Calculated properties

UB2 (P6/mmm) / rev-vdW-DF2 / volume per atom: 11.0 Å³/atom; vs experiment: volume 11.28 Å³/atom (diffraction)
K2B4O7 (P-1) / revPBE / volume per atom: 13.0 Å³/atom; vs experiment: volume 11.92 Å³/atom (diffraction)